Computed values

As measured, unstrained GaN (F-43m) has a highest zone-centre phonon of 552 cm⁻¹. DFT (r2SCAN) gives zinc-blende GaN (F-43m) (+4.5% shear strain between [110] and [001]) (remark: without LO-TO splitting) a highest zone-center phonon of 560 cm⁻¹. MACE-MPA-0+D3(BJ) (machine-learned potential) predicts that GeCu2O4 (C2/c, #15) (ε_[100] = -1.2%, uniaxial) (remark: without LO-TO splitting) has a highest zone-center phonon of 668 cm⁻¹. DFT-LDA gives Bi2O2S (Pnnm, #58) (ε_[001] = +1%, uniaxial) (remark: doubtful; without LO-TO splitting) a highest zone-center phonon of 534 cm⁻¹. DFT (r2SCAN) predicts that InZnY2 (Fm-3m, #225) (under biaxial strain of +1% in the (110) plane) (remark: without LO-TO splitting) has a highest zone-center phonon of 153 cm⁻¹. rVV10 predicts that NbSe2Cl2 (C2/m) (remark: without LO-TO splitting) has a highest zone-center phonon of 328 cm⁻¹. DFT (PBEsol) predicts that Pb2SiGe3 (Cm, #8) (pressure: 2 GPa) (remark: without LO-TO splitting) has a highest zone-center phonon of 377 cm⁻¹. DFT (PBEsol) gives Mg3BN3 (P4/mmm) (at 15 GPa) (remark: without LO-TO splitting) a highest zone-center phonon of 1823 cm⁻¹. r²SCAN+rVV10 predicts that Mo2TaS2Se4 (P3m1, #156) (remark: without LO-TO splitting) has a highest zone-center phonon of 379 cm⁻¹. DFT (PBEsol) gives KTaN2 (I-42d) (remark: without LO-TO splitting) a highest zone-center phonon of 1024 cm⁻¹. MACE-MPA-0 (machine-learned potential) predicts that NiCuBa2Ge6 (Amm2, #38) (pressure: 4 GPa) (remark: without LO-TO splitting) has a highest zone-center phonon of 222 cm⁻¹. DFT (r2SCAN) gives KAuS (Cmcm) (remark: without LO-TO splitting) a highest zone-center phonon of 325 cm⁻¹. HISS predicts that Ga2ScLa (P4/mmm, #123) (+1% [001] uniaxial strain, lateral dimensions fixed) (remark: without LO-TO splitting) has a highest zone-center phonon of 206 cm⁻¹. DFT (r2SCAN) predicts that MgTe (Pmmn, #59) (remark: without LO-TO splitting) has a highest zone-center phonon of 291 cm⁻¹. DFT (r2SCAN) gives Li2GeSe3 (Imm2) (+1% biaxial strain in the (001) plane) (remark: without LO-TO splitting) a highest zone-center phonon of 356 cm⁻¹. Measurements on MgLa2TiO6 (P21/c) find a highest zone-centre phonon of 722.2 cm⁻¹ (powder, Raman). DFT (PBEsol) predicts that MgLa2TiO6 (R-3) (remark: without LO-TO splitting) has a highest zone-center phonon of 719 cm⁻¹. CAM-B3LYP gives BiAgF4 (I41/amd, #141) (under biaxial strain of +2.4% in the (001) plane) (remark: without LO-TO splitting) a highest zone-center phonon of 421 cm⁻¹. DFT (r2SCAN) gives Cs2AgRhCl6 (Fm-3m) (remark: without LO-TO splitting) a highest zone-center phonon of 296 cm⁻¹. DFT (PBEsol) predicts that MgLu2HfO6 (R-3) (remark: without LO-TO splitting) has a highest zone-center phonon of 674 cm⁻¹. DFT (r2SCAN) predicts that Be3CdS3Se (Pmm2, #25) (remark: without LO-TO splitting) has a highest zone-center phonon of 613 cm⁻¹. hybrid DFT (HSE06) predicts that CdAuNi2 (P4/mmm, #123) (remark: without LO-TO splitting) has a highest zone-center phonon of 217 cm⁻¹. DFT (r2SCAN) gives PdHf (Cmcm, #63) (remark: without LO-TO splitting) a highest zone-center phonon of 178 cm⁻¹. DFT (PBEsol) gives Sn7Ge (Cm, #8) (pressure: 6 GPa) (remark: without LO-TO splitting) a highest zone-center phonon of 240 cm⁻¹. Experiment gives ZnSe (zinc blende, F-43m) at ambient pressure a highest zone-centre phonon of 205 cm⁻¹ (powder, 300 K, Raman scattering). N12-SX predicts that zinc-blende ZnSe (F-43m, #216) (pressure: 0.5 GPa) (remark: without LO-TO splitting) has a highest zone-center phonon of 212 cm⁻¹. DFT (r2SCAN) predicts that TiCs2Se3 (Cmcm, #63) (keeping the Cs2ZrSe3 lattice) (remark: without LO-TO splitting) has a highest zone-center phonon of 352 cm⁻¹. DFT (r2SCAN) gives Mg2C3 (C2/m, #12) (+3% biaxial strain parallel to (100), zero out-of-plane strain) (remark: without LO-TO splitting) a highest zone-center phonon of 1687 cm⁻¹. rVV10 predicts that BiSbSTe2 (Cm, #8) (remark: without LO-TO splitting) has a highest zone-center phonon of 200 cm⁻¹. PET-OMat-S (machine-learned potential) gives Al3InSb3As (P3m1, #156) (remark: without LO-TO splitting) a highest zone-center phonon of 336 cm⁻¹. PET-MAD-S 1.6 (machine-learned potential) gives In5AlP4As2 (P3m1) (+2.4% biaxial strain in the (0001) plane, other dimensions held) (remark: without LO-TO splitting) a highest zone-center phonon of 408 cm⁻¹. SevenNet-0 (machine-learned potential) gives SnIn (P4/mmm, #123) (ε_[100] = -1%, uniaxial) (remark: without LO-TO splitting) a highest zone-center phonon of 47 cm⁻¹. DFT (PBEsol) gives SnNi8 (I4/mmm, #139) (under biaxial strain of -1.5% in the (001) plane) (remark: without LO-TO splitting) a highest zone-center phonon of 293 cm⁻¹. DFT (PBEsol) predicts that La2AuCu (P4/mmm) (remark: without LO-TO splitting) has a highest zone-center phonon of 108 cm⁻¹. hybrid DFT (HSE06) predicts that WTa3C4 (Amm2) (remark: without LO-TO splitting) has a highest zone-center phonon of 747 cm⁻¹.